Calculated properties

ordered In₀.₅Ga₁.₅O₃ (Cm), under uniaxial strain of +1.5% in the [010] direction | HSE06@PBE | calculated lowest direct band-gap energy E_dir: 3.231 eV; vs experimental value: In0.5Ga1.5O3 (alloy, monoclinic beta-Ga2O3 type (dominant), C2/m): band gap 4.55 eV (film)
VSnS2Se2 (P3m1), +0.8% biaxial strain in the (0001) plane | PBE+D3(BJ) | lattice strain perpendicular to the (0001) planes: -0.997 %
WMo (Cmmm), -0.75% biaxial strain in the (010) plane | EAM (force field) | volume: 15.7 Å^3/atom
SrPbV2O6 (Amm2) | PBE+U | maximum spin magnetic moment on a single atom: 1.010 μ_B
LaO₃Y (P3m1), ε_biax = -2.4% in the (11-20) plane | DFT-PBE | min. optical phonon freq. at Γ (imag. as negative): 118.7 cm⁻¹ | average high-frequency dielectric constant: 4.652 | polarization-averaged long-wavelength refractive index: 2.157
GaInO3 (R3) | DFT-PBEsol | arithmetic mean of the Voigt and Reuss shear moduli: 71.43 GPa | VRH Young's modulus: 185.3 GPa | elastic stiffness c11: 318.2 GPa | elastic stiffness c12: 135.8 GPa | elastic stiffness c13: 75.81 GPa
O₃PbTi (Pm-3m), at the lattice parameters of PbSnO₃ | DFT-PBE | min. optical phonon freq. at Γ (imag. as negative): -329.9 cm⁻¹ | average high-frequency dielectric constant: 8.928 | polarization-averaged long-wavelength refractive index: 2.988 | optical birefringence (extraordinary minus ordinary): 0.000; vs experimental value: unstrained O3PbTi (P4mm): electronic permittivity 7 (300 K); unstrained O3PbTi (tetragonal, P4mm): refractive index 2.75 (at 589 nm)
ordered KCl₀.₇₅Br₀.₂₅ (Pmmm), ε_biax = +1.2% in the (010) plane | PET-MAD-S 1.6 (machine-learned potential) | strain energy Es: 0.849 meV atom⁻¹ | mean biaxial stress (tension positive): 0.404 GPa
Al₄Ga₃InN₈ (Cm), under uniaxial strain of +1.5% in the [001] direction | r2SCAN+D4 | calculated lowest direct band-gap energy E_dir: 2.489 eV
Cd₆SeTe₅ (P-3m1) | DFT-PBEsol | formation energy: -0.28 eV per atom
BaPt₅ (P6/mmm), ε_biax = +0.75% in the (0001) plane | SevenNet-0 (machine-learned potential) | strain energy Es: 1.157 meV atom⁻¹ | mean biaxial stress (tension positive): 1.211 GPa
Ba₂O₆RuTa (P4/mmm) | revPBE | DOS near EF (about ±0.2 eV): 0.292 states/eV per atom | near-EF spin polarization: -37.56 % | maximum spin magnetic moment on a single atom: 0.587 μ_B
ordered AlP₀.₅Sb₀.₅ (P-4m2) | DFT-PBEsol | K0: 68 GPa
Ti3C2Si (P63/mmc) | PET-OMat-S (machine-learned potential) | volume: 12.1 Å^3/atom; vs experimental value: volume 12.06 Å³/atom (diffraction)
alpha-N₄Si₃, ε_biax = -1.5% in the (10-10) plane | SevenNet-0 (machine-learned potential) | strain energy Es: 6.847 meV atom⁻¹ | mean biaxial stress (tension positive): -6.976 GPa
AsTa (Fm-3m) | optB88-vdW | K0: 151 GPa